At the HSE06, corrected for spin-orbit coupling level, K3SbS4 (Cmc21) shows a calculated band gap of 3.43 eV.
According to B3LYP, monoclinic CuIn₃K₂Se₆ (No. 15) (structure relaxed with r2SCAN+rVV10) has a calculated band gap of 2.12 eV.
According to PBE0, Y3Ga5O12 (Ia-3d) (on the r2SCAN structure) has a calculated band gap of 6.07 eV. In experiments on Y3Ga5O12 (Ia-3d), the band gap is 6.6 eV (garnet, 298 K).
At the r2SCAN0 level, antifluorite K₂Te shows a calculated band gap of 3.80 eV.
At the PBE level, cubic Cr₂O₄Zn (No. 227) shows a calculated band gap of 1.64 eV.
At the an optimally tuned hybrid level, cubic K₂S (No. 225) (structure relaxed with r2SCAN+rVV10) shows a calculated band gap of 4.88 eV.
According to PBEsol, calcite-type BO₃V has a calculated band gap of 0.00 eV.
At the G₀W₀@r2SCAN level, RuIn3 (P42/mnm) (on the r2SCAN structure) shows a calculated band gap of 0.52 eV.
According to HSEsol, rhodochrosite (MnCO3) (R-3c) has a calculated band gap of 5.23 eV.
At the B3LYP level, tetragonal Ag₂Cs₂S₄Ti (No. 132) (structure relaxed with r2SCAN+rVV10) shows a calculated band gap of 2.80 eV. As measured, it has an optical gap of 2.44 eV (at an unstated temperature, from optical measurements).
According to HSE06+D3, orthorhombic Cl₂Cr (No. 58) (remark: D3 may have made this false) has a calculated band gap of 3.50 eV.
At the PBE0 level, orthorhombic Cs₂Ge₃Te₈Zn (No. 19) (structure relaxed with r2SCAN+rVV10) shows a calculated band gap of 1.78 eV. Experimentally, it has a band gap of 1.07 eV (orthorhombic).
At the HSEsol level, wakefieldite (CeO₄V) shows a calculated band gap of 1.81 eV. Experiment gives it a band gap of 1.8 eV (powder, diffuse reflectance).
According to HSEsol, BaAl4Se7 (Pc) has a calculated band gap of 3.36 eV.
According to HSE06+D3, half-Heusler HfNiSn has a calculated band gap of 0.50 eV. Measurements on it find a band gap of 0.49 eV (roughly, above 200 K, from the activation of conduction, on a single crystal).
At the r2SCAN0 level, scheelite-type CaO₄W (r2SCAN-optimized structure) shows a calculated band gap of 6.78 eV.
According to G₀W₀@HSE06, chalcopyrite AgFeSe2 (I-42d) (on the r2SCAN structure) has a calculated band gap of 1.80 eV. Measurements on it find a band gap of 0.23 eV (chalcopyrite).
According to OFR2, 1T-Se₂Sn (No. 164) has a calculated band gap of 0.75 eV. Experiment gives Se2Sn (P-3m1) a band gap of 1.03 eV.
According to B3LYP, monoclinic KLuO₈W₂ has a calculated band gap of 5.33 eV.
According to HSE06, Mn2ZnAs2 (P-3m1) has a calculated band gap of 1.16 eV.
At the HSE06 level, orthorhombic O₆RbTe₂Y (No. 62) (r2SCAN-optimized structure) shows a calculated band gap of 4.30 eV.
At the HSE06 with spin-orbit coupling level, chalcopyrite As₂CdSi (r2SCAN-optimized structure) shows a calculated band gap of 1.38 eV. Experimentally, As2CdSi (I-42d) has a band gap of 1.6 eV.
At the rev-vdW-DF2 level, post-perovskite CaIrO₃ shows a calculated band gap of 0.00 eV. When it is measured, the band gap is 0.34 eV (post-perovskite, resistivity).
According to HSE06+D3, cubic Lu₂O₃ (No. 206) has a calculated band gap of 5.41 eV. In the lab, it shows a band gap of 5.5 eV.
According to CAM-B3LYP, orthorhombic B₂CsNbO₆ (No. 31) (r2SCAN-optimized structure) has a calculated band gap of 8.00 eV.
According to HSEsol, iridarsenite (IrAs2) (P21/c) has a calculated band gap of 1.46 eV. When it is measured, the optical gap is 1.0 eV (298 K, approximate).
According to r2SCAN0, rock-salt MgS has a calculated band gap of 4.98 eV.
According to HSE06, thenardite-type Ag₂O₄S has a calculated band gap of 3.10 eV. In the lab, it shows an optical gap of 3.86 eV (at room temperature, by diffuse reflectance, on a polycrystalline sample).
At the DD-RSH-CAM with spin-orbit coupling level, omeiite (As₂Os) (No. 58) (r2SCAN-optimized structure) shows a calculated band gap of 1.09 eV. In the lab, it shows an optical gap of 0.9 eV (at 300 K, by optical reflection, on a polycrystal).
According to PBE, orthorhombic CaZrO3 (Pnma) has a calculated band gap of 4.00 eV.
At the r²SCAN level, monoclinic K₂O₅Si₂ (No. 9) shows a calculated band gap of 5.09 eV.
According to PBE+D3, matlockite-type BrFPb has a calculated band gap of 2.63 eV.